When CsGeI3 (R3m) is measured, a = 8.358, c = 10.61 Å (293 K, diffraction). When CsGeI3 (R3m) is calculated with LAK, the cell parameter a is 8.483 angstrom and the lattice parameter c is 11.286 angstrom.

Experiment gives YPt3 (Pm-3m) a volume of 16.93 Å³/atom (diffraction). We ran PET-OMATPES (a learned potential that was trained on r²SCAN), at its own relaxed structure and not DFT's on L12 YPt3 (Pm-3m) and found that its V/N is 17.2 Å3/atom.

Experimentally, Zn3As2 (P42/nmc) has a volume of 20.33 Å³/atom (diffraction). When zinc arsenide (Zn3As2) (P4_2/nmc) is calculated with DFT (r2SCAN), the V/N is 20.3 Å3/atom.

Measurements on La3S4 (I-43d) find a bulk modulus of 71.3 GPa (experimental value quoted in Table 1). We ran revPBE+D3 on Th3P4-type La3S4 and found that its B0 is 83 GPa.

We ran DFT (LDA) on Mn3Sn (P6_3/mmc) (remark: in its own antiferromagnetic order) and found that its net magnetic moment μ is 0.00 μB per atom.

We ran BEEF-vdW on NH4Cl (P-43m) and found that its G (polycrystalline average) is 10.0 GPa, its polycrystalline Young's modulus E is 25.5 GPa, its effective isotropic Poisson ratio is 0.272, its elastic stiffness c11 is 39.2 GPa, its elastic stiffness c12 is 8.3 GPa and its elastic stiffness c13 is 8.3 GPa.

When anti-ReO3 cuprous nitride is calculated with DFT (r2SCAN) (remark: from a repeat of the vibrations alone; the highest polar mode's), the Γ-point TO mode frequency is 666 1/cm.

We ran AM05 on CsBa2SnS4Cl (P2_1/c) and found that its cell parameter a is 9.981 angstrom, its b is 8.871 angstrom, its lattice parameter c is 12.610 angstrom and its interaxial angle β is 91.06 °.

In the lab, RuP4 (P-1) shows a band gap of 0.64 eV (h, triclinic, powder, 400 to 550 K, thermal gap, twice the resistivity activation energy, resistivity vs temperature). We ran r²SCAN0 on β-ruthenium tetraphosphide and found that its theoretical bandgap is 2.78 eV.

As measured, CdSO4 (Pmn21) has a formation enthalpy of -933.4 kJ/mol, or -1.612 eV/atom (single crystal, 298 K). When α-CdSO4 (Pmn21) is calculated with LAK, the E_f is -1.62 eV/atom.

Measurements on Ni2SiO4 (Fd-3m) find a bulk modulus of 214 GPa (spinel, powder, static compression XRD). When γ-nickel(II) orthosilicate is calculated with DFT (LDA), the B0 is 243 GPa.

As measured, Mg2Sn (Fm-3m) has a formation enthalpy of -76.57 kJ/mol. We ran DFT (PBEsol) on cubic magnesium stannide and found that its E_f is -0.21 eV/atom.

In the lab, RhSn2 (I4/mcm) shows a = 6.398, c = 5.643 Å (diffraction). When RhSn2 (I4/mcm) is calculated with DFT (r2SCAN), the cell parameter a is 6.436 angstrom and the lattice parameter c is 5.724 angstrom.

In the lab, Ca(OH)2 (P-3m1) shows a C33 of 33.6 GPa (portlandite, single crystal, Brillouin spectroscopy), a C44 of 12 GPa (portlandite, single crystal, Brillouin spectroscopy) and a C66 of 31.55 GPa (portlandite). When portlandite (hydrated lime) is calculated with revTPSS, the elastic stiffness c33 is 30.7 GPa, the elastic stiffness c44 is 9.1 GPa and the elastic stiffness c66 is 34.2 GPa.

In the lab, BeSO4 (I-4) shows a = 4.49, c = 6.9 Å (diffraction). We ran DFT (r2SCAN) on BeSO4 (I-4) and found that its cell parameter a is 4.493 angstrom and its lattice parameter c is 6.909 angstrom.

Measurements on Fe2CoSi (F-43m) find a saturation moment per atom of 1.3 μB (polycrystal, 1.8 K, SQUID magnetometry). We ran r²SCANh on inverse Heusler Fe2CoSi (F-43m) and found that its net magnetic moment μ is 1.47 μB per atom.

Experiment gives FePd3 (Pm-3m) a = 3.851 Å (cP4, L1_2 type). When L12 FePd3 is calculated with revPBE, the cell parameter a is 3.916 angstrom.

When BP (F-43m) is measured, the highest zone-centre phonon is 794 cm⁻¹ (zinc blende, 300 K, Raman scattering). We ran PET-OMAD, harmonic, on a structure that the potential relaxed and DFT didn't on cubic boron phosphide (remark: without LO-TO splitting) and found that its ω_max(Γ) is 793 1/cm.

When rock-salt CsH (Fm-3m) is calculated with vdW-DF3-opt2, the elastic stiffness c33 is 28.4 GPa, the elastic stiffness c44 is 4.9 GPa and the elastic stiffness c66 is 4.9 GPa.

We ran DFT (PBEsol) on full-Heusler Co2TiSi and found that its V/N is 11.5 Å3/atom.

When EuAuSb (P63/mmc) is calculated with revPBE+D3, the E_f is -0.86 eV/atom.

We ran LAK on LaSbS2Br2 (P2_1/c) (structure relaxed with r2SCAN+rVV10) and found that its theoretical Eg^dir is 2.77 eV.

In experiments on Cr (Im-3m), the C44 is 101 GPa (single crystal). We ran HSE06+D3 on alpha-chromium metal and found that its elastic stiffness c33 is 285 GPa, its elastic stiffness c44 is 121 GPa and its elastic stiffness c66 is 121 GPa.

When CrB-type NbB (Cmcm) is calculated with LAK, the E_f is -0.85 eV/atom.